First-principles data

With SevenNet-l3i5+D3(BJ) (machine-learned potential), we obtain for rhombohedral Ga3In2NAs4 in R3m, rhombohedral a G_Hill of 22.22 GPa, an aggregate Young's modulus Y (VRH) of 59.25 GPa, a C11 of 88.17 GPa, a C12 of 41.37 GPa, a C13 of 39.01 GPa and a C33 of 122.9 GPa.
With r²SCAN, we obtain for hexagonal close-packed Rh (external pressure of 3 GPa) (remark: without LO-TO splitting) a top zone-centre optical mode of 253 cm-1.
As measured, BiSeI (Pnma) has a smallest direct gap of 1.39 eV (film, room-temperature photoluminescence peak). Calculations on orthorhombic BiSeI in Pnma, orthorhombic with PBEsol+D3 yield a theoretical lowest direct band-gap energy E_dir of 1.383 eV.
Calculations on orthorhombic Ta3W2 in Fmmm, orthorhombic with r²SCAN (remark: without LO-TO splitting) yield a top zone-centre optical mode of 190 cm-1.